Relaxed structures from a DFT study of Rh on Si's site in Si3N4 (P31c)

They can include metastable forms and reference structures, such as a clean host or a free molecule. Learned potentials proposed many of the starting structures, and made any amorphous part.

A periodic cell (N48RhSi35, charge -3), relaxed in r2SCAN with forces of up to 0.29 eV/Å left:
84
Lattice="3.8763 -6.7139 5.6197 -7.7525 0 5.6197 -3.8763 -6.7139 -5.6197" pbc="T T T"
Si -5.498 -7.018 -3.966
N -3.752 -6.832 -3.997
N -2.631 -8.892 -2.584
N -2.647 -4.574 -2.592
N -6.448 -6.849 -2.472
N -1.596 -11.271 -1.493
N -5.002 -9.344 -1.268
N -1.032 -6.31 -1.278
N -5.606 -4.383 -1.26
N -1.166 -2.633 -1.28
N -3.883 -6.702 -1.178
N -8.84 -6.356 -1.221
Si -5.532 -6.125 -1.178
Si -2.582 -5.553 -1.157
Si -3.498 -8.437 -1.144
Si -6.154 -9.593 -0.008
Si -7.965 -7.248 -0.004
Si -0.243 -7.21 -0.014
Si -5.257 -3.274 -0.011
Si -2.313 -2.817 0.037
N -6.332 -6.705 0.243
N -2.683 -4.534 0.225
N -2.658 -8.768 0.263
Rh -1.089 -10.145 0.458
N -5.591 -9.016 1.548
N -8.741 -7.062 1.548
N -1.058 -6.946 1.512
N -5.049 -4.082 1.529
N -1.692 -2.229 1.542
Si -10.255 -7.929 1.647
Si -2.541 -7.849 1.646
Si -5.498 -7.277 1.65
Si -3.563 -4.992 1.644
Si 0.276 -11.838 1.715
N -3.881 -6.685 1.673
N -1.42 -11.78 1.802
N -3.895 -11.183 2.516
N -7.768 -4.466 2.466
N -0.011 -4.467 2.463
Si -2.239 -10.552 2.694
Si -5.226 -10.155 2.823
Si -7.977 -6.157 2.813
Si -0.235 -6.15 2.793
Si 1.599 -3.863 2.808
Si -6.196 -3.817 2.785
Si -9.129 -3.426 2.793
Si -1.338 -3.385 2.782
Si -4.127 -12.864 2.854
N -6.516 -11.315 3.017
N -2.694 -8.838 3.047
N 1.342 -6.824 2.998
N -6.327 -6.661 3.031
N -2.638 -4.559 3.028
N -6.557 -2.134 3.021
N -1.046 -6.393 4.338
N -5.547 -4.383 4.298
N -5.036 -9.352 4.362
Si 2.209 -6.175 4.372
Si -2.564 -5.571 4.438
Si -6.539 -12.283 4.458
Si -3.575 -8.421 4.453
N -3.881 -6.702 4.469
Si -5.505 -6.112 4.453
Si -7.445 -1.721 4.462
N -7.684 -8.768 5.098
N -0.04 -8.951 5.314
N -3.85 -2.218 5.273
Si -6.266 -9.531 5.598
Si -0.239 -7.263 5.615
Si -5.19 -3.269 5.574
N -6.74 -11.224 5.843
N 1.401 -6.813 5.754
N -6.333 -6.638 5.848
N -2.674 -4.566 5.831
N -6.473 -2.149 5.806
N -2.65 -8.812 5.852
N -5.55 -9.023 7.118
N -5.031 -4.075 7.086
Si -5.538 -7.29 7.238
N -1.054 -6.997 7.159
Si -2.579 -7.816 7.266
N -3.901 -6.7 7.27
Si -3.586 -4.993 7.262
N -3.899 -6.762 10.064

A periodic cell (N48RhSi35, charge -1), relaxed in DD-RSH-CAM with forces of up to 0.14 eV/Å left:
84
Lattice="3.8763 -6.7139 5.6197 -7.7525 0 5.6197 -3.8763 -6.7139 -5.6197" pbc="T T T"
N -3.861 -6.757 -3.983
N -2.695 -8.888 -2.625
N -6.361 -6.723 -2.564
N -2.598 -4.606 -2.614
N -5.02 -9.344 -1.272
N -1.017 -6.323 -1.272
N -1.16 -2.632 -1.272
Si -3.52 -8.428 -1.166
N -3.88 -6.706 -1.192
N -8.819 -6.376 -1.234
Si -5.513 -6.142 -1.158
Si -2.571 -5.574 -1.17
N -5.634 -4.411 -1.193
Rh -1.027 -10.065 -0.026
Si -6.169 -9.591 0.002
Si -7.982 -7.258 0.019
Si -0.199 -7.135 0.013
Si -5.236 -3.277 0.03
Si -2.313 -2.878 0.014
N -2.563 -8.739 0.173
N -6.33 -6.756 0.227
N -2.7 -4.565 0.213
N -5.568 -9.027 1.547
N -8.784 -7.012 1.549
N -1.03 -6.991 1.534
N -1.694 -2.321 1.546
Si -10.308 -7.864 1.64
Si -2.539 -7.853 1.603
Si -3.561 -5.02 1.649
N -5.028 -4.088 1.554
Si 0.259 -11.766 1.7
N -1.246 -11.061 1.738
Si -5.498 -7.29 1.651
N -3.873 -6.716 1.651
Si -1.636 -0.579 1.657
N -0.033 -4.502 2.448
N -3.91 -11.201 2.548
N -7.743 -4.463 2.491
Si -4.116 -12.877 2.845
Si -5.234 -10.16 2.816
Si -0.229 -6.176 2.82
Si -7.968 -6.143 2.817
Si 1.535 -3.867 2.784
Si -6.177 -3.817 2.808
Si -9.091 -3.433 2.805
Si -1.341 -3.449 2.814
Si -2.34 -10.568 2.872
N -6.525 -11.31 3.02
N -2.659 -8.858 3.011
N 1.367 -6.817 3.015
N -6.317 -6.659 3.03
N -2.626 -4.605 3.029
N -6.565 -2.137 3.016
N 2.063 -4.578 4.204
N -4.973 -9.358 4.342
N -5.545 -4.374 4.325
Si -6.504 -12.292 4.443
Si -3.528 -8.404 4.433
N -1.029 -6.408 4.361
Si 2.199 -6.215 4.413
N -3.869 -6.708 4.456
Si -5.49 -6.103 4.455
Si -2.554 -5.585 4.454
Si -7.439 -1.711 4.452
N -7.542 -8.692 5.168
N -0.015 -8.962 5.338
N -3.866 -2.221 5.321
Si -6.137 -9.53 5.595
Si -0.233 -7.278 5.641
Si -5.207 -3.264 5.609
N -6.763 -11.188 5.785
N -2.613 -8.797 5.836
N 1.421 -6.809 5.833
N -2.686 -4.563 5.831
N -6.479 -2.107 5.814
N -6.299 -6.599 5.878
N -5.52 -9.025 7.131
N -5.047 -4.082 7.125
N -1.037 -7.014 7.176
Si -2.57 -7.821 7.265
Si -5.511 -7.281 7.253
N -3.881 -6.698 7.273
Si -3.585 -4.994 7.256
N -3.896 -6.741 10.07
